Simulation summary

* ordered Sn0.5Ge0.5Te, isolated sheet, strained +1% along both in-plane axes: PBEsol mean distance to the nearest neighbour 2.789 Å, height between the outermost atoms 3.019 Å, shortest distance from Te to its first shell of neighbours 2.716 Å, longest distance from Te to its first shell of neighbours 3.219 Å
* Ta2P3 (space group Pnma, No. 62): PET-OMAD-S (machine-learned potential) volume 15.5 Å³/atom
* V2O5 (space group R-3m): PBE (remark: without LO-TO splitting) highest zone-center phonon frequency 1032 cm-1; vs measured: V2O5 (Pmmn): highest zone-centre phonon = 992 cm⁻¹ (Raman spectroscopy)
* VAl2F9 (space group Cmcm): r2SCAN net magnetic moment 0.00 μB/atom
* indium nitride (InN): GFN1-xTB (tight binding) volume 17.4 Å³/atom; vs measured: volume = 15.39 Å³/atom (diffraction)
* ordered GeS0.5Se0.5 (space group Pmc2_1, No. 26), -1.5% isotropic strain within the (001) plane: LDA energy relative to the unstrained cell 3.732 meV/atom, mean in-plane stress, positive in tension -1.994 GPa
* Fe2BiAsO6 (space group R3, No. 146): PET-OMat-S (machine-learned potential) elastic constant C44 12.24 GPa
* Hf2TiVN4 (space group P2/m, No. 10), -2.4% isotropic strain within the (001) plane: HSEsol net magnetic moment 0.04 μB/atom